MgZnTe2 (space group Pmn21) by a photovoltaic cell's simulation (drift-diffusion, with HSE06's gap and AMSET on r²SCAN's bands) -> cell efficiency under the laser at 450 nm 61.8 %, fill factor under the laser at 450 nm 86 %, short-circuit current per watt under the laser at 450 nm 359 mA/W, open-circuit voltage under the laser at 450 nm 2.00 V
Bi2Ta3S6 (space group P6_3/mcm, hexagonal) by DFT (r2SCAN) -> energy of formation -1.0 eV per atom
Fe3Zn5 (space group Cmmm, orthorhombic) by DFT (r2SCAN) -> shear modulus 55 GPa, Young's modulus 144 GPa
CaTi2SnO6 (space group Pmc2_1, orthorhombic) by DFT (r2SCAN) -> volume 12 Å³ per atom
BiInO2 (space group P6_3/mmc, hexagonal) by r²SCAN+rVV10 -> shear modulus 42 GPa, Young's modulus 113 GPa
cyanochroite (K2Cu(SO4)2·6H2O) by r²SCAN+U+rVV10 -> density 2.34 g/cm³, energy above competing phases -3 meV/atom [experiment: density = 2.23 g/cm³ (cyanochroite, specific gravity)]
Fe6CoGe (space group R-3m) by r²SCAN with spin-orbit coupling in second variation -> orbital moment of the most magnetic atom in r2SCAN 0.058 μB
ZnSn(BO3)2 (space group R-3) by AFQMC on cohesion (against r²SCAN) -> correction by AFQMC to the cohesive energy -0.02 eV per atom
rock-salt lanthanum antimonide (space group Fm-3m, cubic) by rev-vdW-DF2 -> energy of formation -1.3 eV per atom [experiment: formation enthalpy = -261.1 kJ/mol (300 K, direct-reaction isoperibol calorimetry)]
PbZrO4 (space group P2/c, monoclinic) by HSEsol -> calculated least direct gap 3.76 eV, density 7.90 g/cm³, energy above competing phases 41 meV/atom
Cr4GeSe8 (space group F-43m) by DFT (r2SCAN) -> shear modulus 27 GPa, Young's modulus 70 GPa
CsLiY2S4 (space group Cmcm) by r²SCAN+rVV10 -> density 3.78 g/cm³, cohesive energy 5.07 eV/atom
β-K3AlF6 (space group I4/m) by hybrid DFT (HSE06) -> calculated least direct gap 8.92 eV
GeV3O9 (space group P-1, triclinic) by r²SCAN+U -> volume 13 Å³ per atom
Na3PdIn3O8 (space group R-3m, rhombohedral) by DFT (r2SCAN) -> energy of formation -1.6 eV per atom
sarcopside-type Ni3(PO4)2 (space group P21/c) by r²SCAN+U+rVV10 -> energy of formation -2.0 eV per atom